We ran r2SCAN+rVV10 on CsKSr2Cl6 (Pmmn) and found that its density ρ is 2.94 g cm⁻³, its decomposition energy (negative if stable) is 35 meV per atom and its crystal binding energy relative to isolated atoms is 4.01 eV atom⁻¹.
When In3Na2Pb (R-3m, #166) is calculated with DFT (r2SCAN), the atomic volume is 29 Å3/atom.
When BeCO3 (Cc, #9) is calculated with DD-r2SCANH, the smallest vertical gap relative to the band gap Eg, both from DD-r2SCANH is 0.22 eV.
We ran DFT-PBE on titanite-type AlCaO5Ta and found that its atomic volume is 13 Å3/atom. In experiments on AlCaO5Ta (P21/c), the volume is 12.47 Å³/atom (170 K, diffraction).
When tetragonal BiOI (P4/nmm) is calculated with r2SCAN+rVV10, the density ρ is 7.94 g cm⁻³, the decomposition energy (negative if stable) is -45 meV per atom and the crystal binding energy relative to isolated atoms is 3.38 eV atom⁻¹. In experiments on it, the density is 7.922 g/cm³.
We ran r2SCAN+rVV10 on Ca4SiSBr2 (Imma) and found that its density ρ is 2.91 g cm⁻³, its decomposition energy (negative if stable) is 51 meV per atom and its crystal binding energy relative to isolated atoms is 4.11 eV atom⁻¹.
When Ca2O4Zr (P21/c, #14) is calculated with hybrid DFT (HSE06), the calculated Eg^dir is 5.71 eV.
When GdLaO3 (P3m1, #156) is calculated with DFT (r2SCAN), the density ρ is 7.46 g cm⁻³ and the crystal binding energy relative to isolated atoms is 6.97 eV atom⁻¹.
We ran r2SCAN+U on zircon-type CrO4Y and found that its maximum local moment m_max is 0.80 Bohr magnetons, its μ0M is 0.15 T and its FM stabilisation energy against the most favourable competing order is 5 meV per magnetic atom.
We ran r2SCAN+U on MgMn2O4 (I41/a, #88) and found that its atomic volume is 11 Å3/atom. When MgMn2O4 (I41/amd) is measured, the volume is 10.88 Å³/atom (diffraction).
When MnBr2 (Cm) is calculated with r2SCAN+rVV10, the atomic volume is 27 Å3/atom.
We ran DFT (r2SCAN) on KS2Sb (C2/c, #15) and found that its density ρ is 3.13 g cm⁻³, its decomposition energy (negative if stable) is -30 meV per atom and its crystal binding energy relative to isolated atoms is 3.20 eV atom⁻¹. Experimentally, it has a density of 3.26 g/cm³ (monoclinic, X-ray density).
When Tm2CO (I41/amd) is calculated with DFT (r2SCAN) (remark: 4f moments left out), the magnetic moment per atom is 0.0 μB/atom.
We ran hybrid DFT (HSE06) on AgBiI6Rb2 (P-3, #147) and found that its calculated electronic band gap is 3.0 eV.
We ran r2SCAN+rVV10 on Pb4Se5Sn (R-3m, #166) and found that its atomic volume is 29 Å3/atom.
We ran hybrid DFT (HSE06) on Be4FeSi (F-43m, #216) and found that its calculated electronic band gap is 1.3 eV.
We ran r2SCAN+U+rVV10 on Mn2NiO6V (P1, #1) and found that its calculated Eg^dir is 0.82 eV.
We ran r2SCAN+rVV10 on NiO3Tc (R32, #155) and found that its maximum local moment m_max is 1.59 Bohr magnetons, its μ0M is 0.00 T and its FM stabilisation energy against the most favourable competing order is -175 meV per magnetic atom.
When CsCdAs (P63/mmc) is calculated with r2SCAN+rVV10, the density ρ is 5.17 g cm⁻³, the decomposition energy (negative if stable) is 42 meV per atom and the crystal binding energy relative to isolated atoms is 2.25 eV atom⁻¹.
When layered perovskite LaLiO4Ti is calculated with DFT-PBE, the E_form is -3.0 eV atom⁻¹.
We ran DFT (r2SCAN) on tetragonal NaO3Ta (P4/mbm, #127) and found that its E_form is -2.9 eV atom⁻¹. In the lab, NaO3Ta (orthorhombic perovskite, Pnma) shows a formation enthalpy of -2.856 eV/atom (powder, 298 K, oxide melt solution calorimetry with thermochemical cycle).
We ran DFT (r2SCAN) on Al7Co16Fe9 (Fm-3m, #225) and found that its density ρ is 7.47 g cm⁻³, its decomposition energy (negative if stable) is -2 meV per atom, its crystal binding energy relative to isolated atoms is 4.84 eV atom⁻¹ and its DOS at the Fermi level is 0.17 per eV per atom.
When Cd2(CN2)Cl2 (C2/m) is calculated with DFT (r2SCAN), the density ρ is 4.71 g cm⁻³, the decomposition energy (negative if stable) is 32 meV per atom and the crystal binding energy relative to isolated atoms is 3.70 eV atom⁻¹.
We ran DFT-PBE on B4Ge2Hf3 (Cmmm, #65) (no spin) and found that its density ρ is 9.82 g cm⁻³, its crystal binding energy relative to isolated atoms is 6.36 eV atom⁻¹ and its DOS at the Fermi level is 0.23 per eV per atom.